Simulation summary

| crystal | symmetry | case | measured | functional | remark | result |
|---|---|---|---|---|---|---|
| SnGe2Te3 | Cm | Bi substituting for Sn, 1 in 4 | - | r²SCAN | - | calculated largest energy gap near the Fermi level 0.422 eV; calculated E_gap (HOMO-LUMO) 0.000 eV |
| ordered KCl₀.₇₅Br₀.₂₅ | R3̄m, no. 166 | S on the Br site (SBr), 1 in every 4 substituted | - | PBEsol | - | net spin magnetic moment per cell 1 μB |
| Ag1 Cl6 Cs1 In1 K1 | F4̄3m, no. 216 | - | - | PBE | doubtful: it includes the strain energy of another functional's geometry | E_mix (ref. Cs₂AgInCl₆ and K₂AgInCl₆, both Fm3̄m) 1.166 meV per atom |
| Al3BP4 | Cm | neutral Al vacancy (site 2 of 3), 32-atom cell, from the pure elements | - | PET-OMat-S (machine-learned potential) | doubtful: the cell, or its vacuum, may be too small for this result | formation enthalpy 3.0 eV |
| Mo1 Si6 W2 | Fmmm, no. 69 | - | - | PBE | - | unit cell dimension a 4.566 Å; b-axis length 7.876 Å; cell length c 13.70 Å |
| C1 Hf2 N5 Zr4 | C2/m, no. 12 | - | - | r²SCAN | - | mass density 9.240 g/cm3; nearest-neighbor distance averaged over all atoms 2.272 Å; unit cell dimension a 14.13 Å; b-axis length 3.243 Å; cell length c 6.479 Å; interaxial angle β in the conventional cell 103.3 deg |
| Pb1 S2 Sn1 | - | 2D form | - | PBEsol | - | unit cell dimension a 4.111 Å; nearest-neighbor distance averaged over all atoms 2.596 Å; vertical distance between the top and bottom atoms 2.843 Å; mean nearest-neighbour (NN) separation for sulfur 2.596 Å |
| Cr1 Mo3 N4 | P6̄m2, no. 187 | - | - | PBEsol | - | bulk modulus B_0 378 GPa |
| B1 ZrN | - | (001) surface, 11.4 Å thick | - | r²SCAN | - | density of states N(E) averaged over approximately E_F ± 0.2 eV 0.319 states/eV per atom |
| Br2 I1 Tl3 | P6̄m2, no. 187 | - | - | WC | - | directional harmonic mean hole mass ⟨1/m_h*⟩⁻¹ 0.301 m₀ |
| C5 Ge1 Pb1 Si4 Sn1 | Cm, no. 8 | - | - | LDA | - | calculated energy gap 0.0 eV |
| anatase TiO₂ | - | (110) surface, 5.3 Å thick | TiO2 (anatase, I41/amd): mean surface energy = 0.74 J/m² (anhydrous surface) | PBEsol | - | γ_surf 1.1 J/m2 |
| Sb2 Te3 | R3̄m, no. 166 | neutral vacancy on the Sb sublattice (VSb), -1% biaxial (0001) strain, 35-atom supercell, Sb-rich conditions | - | PBE+D3(BJ) | doubtful | formation enthalpy 1.2 eV |
| K1 O2 Sc1 | R3̄m, no. 166 | - | - | HSE06 | - | calculated minimum direct band gap 5.904 eV |
| Al1 Au1 Ga1 | R3̄m, no. 166 | Ag on the Au site (AgAu), 1 in every 8 substituted | - | PBEsol | doubtful | ΔE_sub 1.1 eV |
| C1 Hf1 N1 W1 | P3m1, no. 156 | neutral C antisite on the N site (CN), 36-site supercell | - | LAK | - | density of states N(E) averaged over approximately E_F ± 0.4 eV 0.388 states/eV per atom |
| Co1 Fe1 Ni1 | I4mm, no. 107 | (100) surface, 6.1 Å thick | - | PBEsol | - | magnetic moment per atom 1.7 μB per atom |
| Pt2AuAg | C2/m | - | - | PBEsol | - | mean atomic volume 16 Å^3/atom |
| Ag2 As2 Ba1 | I4/mmm, no. 139 | (100) surface, 6.7 Å thick | - | PBEsol | - | electron work function 3.6 eV |
| Co1 Pd1 Si2 | P2₁, no. 4 | (100) surface, 9.2 Å thick | - | r²SCAN | doubtful: it includes the strain energy of another functional's geometry | γ_surf 0.9 J/m2 |
| As2 B5 P3 | Imm2, no. 44 | S on the P site (SP) (site 2 of 2), 1 in every 9 substituted | - | r²SCAN | - | ΔE_sub 2.0 eV |
| hexagonal GaP | - | (101̄0) surface, 6.6 Å thick | GaP (P63mc): band gap = 2.19 eV (nanostructure, film, 10 K, photoluminescence excitation) | PBEsol | - | calculated energy gap 1.4 eV |
| ordered Na₀.₂₅Li₁.₇₅O | P4̄3m, no. 215 | Cd on the Na site (CdNa), 1 in every 4 substituted | - | HSE06@PBE | - | calculated largest energy gap near the Fermi level 3.807 eV; calculated E_gap (HOMO-LUMO) 0.867 eV; net spin magnetic moment per cell 0.987 μB; max. atomic spin moment m_s 0.125 μB |
| Mg4ZnO5 | Immm | - | - | LDA | - | average electron effective mass 0.33 m₀ |
| 4H-NbSe₂ | P6̄m2, no. 187 | 2D form, 2-layer slab | - | PBEsol | - | density of states N(E) averaged over approximately E_F ± 0.2 eV 0.833 states/eV per atom |
| Al1 Zn1 | P6̄m2, no. 187 | In on the Al site (InAl), 1 in every 18 substituted | - | PBEsol | - | unit cell dimension a 2.811 Å; cell length c 4.591 Å; ⟨d⟩ from the doped site to its 12 NNs 2.880 Å; ΔV/V (per-atom volumes) 1.610 % |
| Cd2 S1 Se2 Zn1 | I4̄m2, no. 119 | (100) surface, 4.2 Å thick | - | PBE | - | γ_surf 0.2 J/m2 |
| Hf2 N4 Zr1 | Pm, no. 6 | neutral Zr antisite on the Hf site (ZrHf) (site 4 of 4), 28-atom cell, chemical potentials of the pure elements | - | vdW-DF | doubtful: it includes the strain energy of another functional's geometry | formation enthalpy 0.2 eV |
| Nb1 W1 | Cmmm, no. 65 | - | - | PBE | - | unit cell dimension a 3.238 Å; b-axis length 4.561 Å; cell length c 4.586 Å; mass density 13.57 g/cm3; nearest-neighbor distance averaged over all atoms 2.797 Å; minimum distance between any two atoms 2.797 Å |
| ordered Hf₀.₇₅Zr₀.₂₅Se₂ | P2/m, no. 10 | 2D form, 2-layer slab | - | HSE06@PBE | - | calculated minimum direct band gap 1.167 eV |
| α-NaAsF₆ | - | Mo on the As site (MoAs), 1 in every 4 substituted | - | PBEsol | - | unit cell dimension a 5.446 Å; cell length c 14.30 Å; ⟨d⟩ from the doped site to its 6 NNs 1.881 Å; ΔV/V (per-atom volumes) 6.317 % |
| CuAu-type NiPt | - | Au on the Pt site (AuPt), 1 in every 16 substituted | - | r²SCAN | - | density of states N(E) averaged over approximately E_F ± 0.4 eV 1.004 states/eV per atom; spin polarization ratio near the Fermi energy -59.09 %; net spin magnetic moment per cell 19.73 μB; max. atomic spin moment m_s 0.914 μB |